compound, space group, system, theory, atomic volume [Å3/atom], measured
rhombohedral InGa4P3As2, R3m, under uniaxial strain of +3% in the [0001] direction, GFN1-xTB (tight binding), 23.8, -
trigonal W2SSe3, P3m1, -, GFN1-xTB (tight binding), 18.3, -
rhombohedral Ga4PAs3, R3m, +0.5% (0001) biaxial strain, GFN1-xTB (tight binding), 23.8, -
tetragonal V2N, I41/amd, -, DFT (LDA), 10.2, -
monoclinic TiSi2O6, C2, -, DFT (PBE), 15.4, -
Pb2MgS3, P-3m1, -, DFT (LDA), 22.7, -
orthorhombic NaLi2F3, Immm, under 1.5 GPa, DFT (PBE), 9.9, -
FeB-type YPt, Pnma, -2.4% uniaxial strain along [001], DFT (r2SCAN), 22.0, -
tetragonal Pb2ZrTiO6, I4mm, -, DFT (LDA), 12.9, -
rhombohedral Li2TaPO6, R3, -, CHGNet 0.3.0+D3(BJ) (machine-learned potential), 9.4, -
rhombohedral Zr5Al2C3, R-3m, under uniaxial strain of -2.4% in the [0001] direction, DFT (PBEsol), 16.0, -
orthorhombic Fe2CoPt, Pmmm, -, EAM (force field), 11.9, -
vacancy-ordered double perovskite Cs2SnCl6, -, -, DFT (PBE), 34.1, volume 30.78 Å³/atom (diffraction)
C54 TiSi2, -, under uniaxial strain of +2.25% in the [010] direction, SevenNet-0 (machine-learned potential), 14.4, unstrained TiSi2 (Fddd): volume 14.14 Å³/atom (diffraction)
Au, -, -, RPBE, 18.8, "volume 16.88 Å³/atom (293 K, diffraction)"
TaMoPt4Si6, Pm, -1.6% uniaxial strain along [001], MACE-MPA-0 (machine-learned potential), 15.0, -
monoclinic Hg3ZnCdSeTe4, Cm, +0.8% (010) biaxial strain, AM05, 33.0, -
scheelite-type NaO4I, I41/a, under 12 GPa, MACE-MPA-0 (machine-learned potential), 11.6, NaO4I (I41/a) at ambient pressure: volume 14.18 Å³/atom (diffraction)
tetragonal PbHfO2S, P4/mmm, under 6 GPa, DFT (LDA), 15.9, -
ZrTiSi2, P21/m, -0.8% biaxial strain in the (001) plane, DFT (PBE), 16.3, -
hexagonal TiS, P63/mmc, +0.75% (0001) biaxial strain, DFT (r2SCAN), 15.0, unstrained TiS (P63/mmc): volume 15.18 Å³/atom (diffraction)
hexagonal HfWN2, P-6m2, -, SevenNet-0 (machine-learned potential), 10.3, -
orthorhombic VSnS4, Cmmm, -, SevenNet-0 (machine-learned potential), 21.1, -
hexagonal GeO2, -, -, DFT (PBE), 14.4, volume 13.53 Å³/atom (diffraction)
tetragonal SrBaTi2O6, P4/mmm, -, r2SCAN+D3(BJ), 12.2, -
CuFeNi6, Cmmm, -, DFT (PBEsol), 10.6, -
tetragonal TiNbO4, I-4m2, under 5 GPa, DFT (PBEsol), 11.6, -
trigonal GeBi2Sb2Te7, P-3m1, under uniaxial strain of +3% in the [11-20] direction, DFT (LDA), 31.4, -
rhombohedral Mg4CdS5, R3m, -, MACE-MPA-0 (machine-learned potential), 23.8, -
berlinite AlPO4, P3121, -, DFT (PBE), 13.7, volume 12.89 Å³/atom (diffraction)
cubic Fe3GaN, Pm-3m, -, DFT (r2SCAN), 10.1, -
monoclinic VSnS3Se, P21/m, under uniaxial strain of +1.5% in the [001] direction, PBE+D3(BJ), 20.6, -